Simulation summary

compound & space group & system & functional & V/N [A^3/atom] & expt. \\
\hline
defect chalcopyrite CdGa$_2$Se$_4$ & I$\bar{4}$ & +0.75% (110) biaxial strain & PET-OMat-S (machine-learned potential) & 27.4 & unstrained CdGa2Se4 (I-4): volume = 25.28 Å³/atom (diffraction) \\
tetragonal PbTiO$_3$ & P4mm & +1.6% (001) biaxial strain & DFT (LDA) & 12.1 & unstrained PbTiO3 (P4mm): volume = 12.63 Å³/atom (diffraction) \\